First-principles data

Task: estimate the GGA-PBEsol result for CaCuBiTe$_{3}$ (#11).
Answer: Debye temperature (elastic) 155.4 K

Q: What does N12 give for ordered Mg$_{0.5}$Hg$_{0.5}$S (#8)?
A: The electron effective mass m* is 0.20 mₑ.

Task: estimate the r2SCAN meta-GGA result for Pb5S4Se (C2/m).
Answer: calculated VBM–CBM gap 0.69 eV

Task: estimate the r²SCAN+SOC result for HfGe (Cmcm) (remark: doubtful: it includes the strain energy of another functional's geometry).
Answer: enthalpy of formation -0.67 eV atom⁻¹

Task: estimate the r2SCAN meta-GGA result for ordered MgPb$_{2}$Se$_{2.5}$Te$_{0.5}$ (#156).
Answer: enthalpy of formation -0.74 eV atom⁻¹

Task: estimate the GGA-PBEsol result for Ta4AsP7 (P1).
Answer: enthalpy of formation -0.74 eV atom⁻¹

When unstrained Si3N4 (P31c) is measured, the volume is 10.49 Å³/atom (diffraction).
Q: What does r2SCAN meta-GGA give for alpha-Si$_{3}$N$_{4}$ ((11$\bar{2}$0)-plane biaxial strain: +3%)?
A: The mean atomic volume is 10.9 Å3/atom.

Q: What does optB88-vdW give for ordered PbS$_{0.25}$Se$_{0.5}$Te$_{0.25}$ (#10)?
A: The enthalpy of formation is -0.62 eV atom⁻¹.

Q: What does GGA-PBEsol give for RuIr$_{2}$Si$_{2}$ (#164)?
A: The electronic density of states near the Fermi level (within about 0.2 eV) is 0.546 states/eV per atom, the shear modulus (VRH average) is 108.7 GPa, the Young's modulus (Voigt–Reuss–Hill average) is 285.5 GPa, the elastic stiffness coefficient c$_{11}$ is 418.7 GPa, the elastic stiffness coefficient c$_{12}$ is 184.0 GPa and the elastic stiffness coefficient c$_{13}$ is 197.6 GPa.

Q: What does DFT-LDA give for CuIn3As2Se2 (P-4m2) (remark: doubtful: it includes the strain energy of another functional's geometry)?
A: The enthalpy of formation is -0.29 eV atom⁻¹.

Task: estimate the HSE06 hybrid DFT result for AlPO$_{4}$ (#4) ((001)-plane biaxial strain: -1.2%).
Answer: lowest zone-center optical phonon frequency (negative if imaginary) 45.14 cm⁻¹

Task: estimate the r2SCAN meta-GGA result for SnBi$_{4}$Se$_{7}$ (#164) (remark: doubtful: it includes the strain energy of another functional's geometry).
Answer: enthalpy of formation -0.42 eV atom⁻¹